1. orthorhombic SiS2 (1 1 0) surface: r²SCAN+rVV10 VBM depth below vacuum 6.47 eV
2. ordered Ga0.2Al0.8As (11-20) surface (space group R3m, rhombohedral): r²SCAN+rVV10 VBM depth below vacuum 5.62 eV
3. ZnBe2Te3 (space group Imm2), (010) surface: DFT-r2SCAN VBM depth below vacuum 5.49 eV
4. GeSe (0 1 0) surface (space group Cmc21, orthorhombic): r²SCAN+D4 VBM depth below vacuum 4.96 eV [measured: GeSe (orthorhombic layered, Pnma): ionisation energy 5.48 eV (XPS)]
5. Sr3Ca2LuAlSn5O18 (0 1 1) surface (space group P21/m, monoclinic): DFT-r2SCAN VBM depth below vacuum 4.79 eV
6. KPdF5 (1 0 0) surface (space group P212121, orthorhombic): DFT-r2SCAN VBM depth below vacuum 7.94 eV
7. ordered CsHg0.75Zn0.25In0.5Ga0.5Te3 (0 0 1) surface (space group C2/c, monoclinic): DFT-r2SCAN VBM depth below vacuum 4.50 eV
8. zircon-type HoVO4 (1 0 0) surface: r²SCAN+rVV10 (remark: 4f levels left out) VBM depth below vacuum 7.62 eV
9. Mg3N2 (space group R-3c), (01-12) surface: DFT-r2SCAN VBM depth below vacuum 4.38 eV
10. NOF3 (space group Pnma), (010) surface: r²SCAN+rVV10 VBM depth below vacuum 9.99 eV
11. CaNi2O4 (1 2 1) surface (space group P2/c, monoclinic): DFT-r2SCAN VBM depth below vacuum 4.46 eV
12. PbAs2Te4 (space group Pnma), (001) surface: r²SCAN+rVV10 VBM depth below vacuum 4.73 eV
13. KLuW2O8 (1 1 0) surface (space group C2/c, monoclinic): DFT-r2SCAN VBM depth below vacuum 6.94 eV
14. ReBr3 (space group R-3m), (01-12) surface: DFT-r2SCAN VBM depth below vacuum 6.08 eV
15. IrSiSe3 (0001) surface (space group P-31m, trigonal): r²SCAN+rVV10 VBM depth below vacuum 5.38 eV
16. GaAlSiO4 (space group Pna21), (210) surface: DFT-r2SCAN VBM depth below vacuum 6.26 eV
17. wulfenite (PbMoO4), (1 0 1) facet: DFT-r2SCAN VBM depth below vacuum 6.19 eV
18. K2ZnSiS4 (1 0 0) surface (space group C2/c, monoclinic): DFT-r2SCAN VBM depth below vacuum 4.87 eV
19. Rh2O3(II), (1 0 0) facet: DFT-r2SCAN VBM depth below vacuum 4.82 eV
20. MnPdPt2O6 (space group Cmmm), (021) surface: r²SCAN+U VBM depth below vacuum 5.76 eV
21. dolomite (CaMg(CO3)2), (10-14) facet: DFT-r2SCAN VBM depth below vacuum 6.61 eV
22. BeMoO4 (10-12) surface (space group P3121, trigonal): DFT-r2SCAN VBM depth below vacuum 8.01 eV
23. Sn4S5 (1 1 0) surface (space group I4/m, tetragonal): r²SCAN+rVV10 VBM depth below vacuum 4.98 eV
24. Ca2V2O7 (1 0 0) surface (space group P-1, triclinic): DFT-r2SCAN VBM depth below vacuum 7.08 eV